Q: What does PET-OMAD-S (machine-learned potential) give for Zr$_{2}$NbC$_{2}$N (P$\bar{3}$m1)?
A: The volume is 11.8 A^3/atom.

Task: estimate the PBEsol result for zinc-blende Si$_{0.5}$Ge$_{0.5}$.
Answer: volume 21.4 A^3/atom

Q: What does PBE give for Ga2Se2S (P1)?
A: The volume is 24.9 A^3/atom.

Q: What does SevenNet-0 (machine-learned potential) give for Ta2NbC3 (P-3m1)?
A: The volume is 11.3 A^3/atom.

Q: What does MEAM (force field) give for hcp Li (P63/mmc)?
A: The volume is 21.3 A^3/atom.
When it is measured, the volume is 21.34 Å³/atom (78 K, diffraction).

Q: What does PBE give for BaPb$_{2}$Zn$_{3}$O$_{6}$ (C2)?
A: The volume is 16.6 A^3/atom.

Task: estimate the PBEsol result for dhcp gold.
Answer: volume 17.3 A^3/atom
Measurements on Au (Fm-3m) find a volume of 16.88 Å³/atom (293 K, diffraction).

Task: estimate the PBE result for La3In (Fm-3m).
Answer: volume 33.0 A^3/atom
When La3In (Pm-3m) is measured, the volume is 32.88 Å³/atom (diffraction).

Task: estimate the PET-MAD-S 1.6 (machine-learned potential) result for TiNbB2 (Pmn21).
Answer: volume 11.1 A^3/atom

Task: estimate the PBEsol result for rock-salt MnO (Fm-3m) (remark: not the ground state).
Answer: volume 10.2 A^3/atom
As measured, it has a volume of 10.98 Å³/atom (diffraction).

Q: What does PET-OMat-S (machine-learned potential) give for Mg2SnS3 (P-3m1)?
A: The volume is 20.3 A^3/atom.

Q: What does PET-OMat-S (machine-learned potential) give for AuCu3-type lanthanum tristannide?
A: The volume is 27.9 A^3/atom.
Measurements on LaSn3 (Pm-3m) find a volume of 27.34 Å³/atom (diffraction).

Task: estimate the PET-OMat-S (machine-learned potential) result for RuNiAl$_{2}$ (P4/mmm).
Answer: volume 12.9 A^3/atom

Task: estimate the PBE result for Pd4Si3Ge (R3).
Answer: volume 15.0 A^3/atom

Q: What does PET-MAD-S 1.6 (machine-learned potential) give for Zn$_{2}$Al$_{3}$ (Immm)?
A: The volume is 15.6 A^3/atom.

Task: estimate the MACE-MPA-0 (machine-learned potential) result for Cr2CoAl (F-43m).
Answer: volume 11.9 A^3/atom

Task: estimate the PBE+D3(BJ) result for Zn2Sn2Se3Te3 (Cm).
Answer: volume 28.3 A^3/atom

Task: estimate the PBEsol result for MgZn$_{2}$O$_{3}$ (Cm).
Answer: volume 11.8 A^3/atom

Q: What does MACE-MPA-0 (machine-learned potential) give for disilicon dinitride oxide (Cmc2$_{1}$)?
A: The volume is 12.2 A^3/atom.
As measured, it has a volume of 11.81 Å³/atom (diffraction).

Task: estimate the revPBE result for B2 LiPd.
Answer: volume 13.9 A^3/atom
As measured, it has a volume of 13.19 Å³/atom (diffraction).

Task: estimate the SevenNet-l3i5 (machine-learned potential) result for yttrium scandate (R3c).
Answer: volume 13.2 A^3/atom

Task: estimate the PBE result for YAl$_{3}$N$_{4}$ (P3m1).
Answer: volume 12.4 A^3/atom

Q: What does PET-OMat-S (machine-learned potential) give for PtAg (P4/mmm)?
A: The volume is 16.5 A^3/atom.

Task: estimate the PBE result for CaF2-type nickel disilicide.
Answer: volume 13.4 A^3/atom
Experiment gives it a volume of 13.17 Å³/atom (diffraction).